| formula | symmetry | theory | bulk modulus K [GPa] | observed |
|---|---|---|---|---|
| InLiPb₂ | P4/mmm | r2SCAN meta-GGA | 40 | - |
| BNiW | Pnma | DFT (PBEsol) | 337 | - |
| Co₃MgSb₃V₂ | Imm2 | r2SCAN meta-GGA | 144 | - |
| Cd₄HgO₅ | I4/m | r2SCAN meta-GGA | 146 | - |
| PdPtTe2 | P-3m1 | r2SCAN meta-GGA | 113 | - |
| MgGe3O6 | P312 | r2SCAN meta-GGA | 129 | - |
| La₃O₃Sb | C2/c | r2SCAN meta-GGA | 57 | - |
| Ga₄In₆Te₂₅ | P4/m | r2SCAN+rVV10 | 23 | - |
| copper molybdate | C2/m | r2SCAN+U | 76 | CuMoO4 (γ, P-1): bulk modulus 68 GPa (third-order Birch-Murnaghan fit, B' = 3.1, high-pressure powder XRD) |
| Hg3Zn4Se7 | P63 | r2SCAN meta-GGA | 57 | - |
| Mg₈N₂Sc | P-3m1 | r2SCAN meta-GGA | 59 | - |
| NbC6 | R-3m | r2SCAN meta-GGA | 292 | - |
| CaP₂SnZn | P6₃mc | r2SCAN+rVV10 | 62 | - |
| AlF₆Ga | P312 | r2SCAN meta-GGA | 96 | - |
| AsLu₃SSe | Imm2 | r2SCAN meta-GGA | 94 | - |
| CLi | Cmcm | r2SCAN meta-GGA | 101 | CLi (Immm): bulk modulus 39 GPa (powder, synchrotron XRD in a diamond anvil cell) |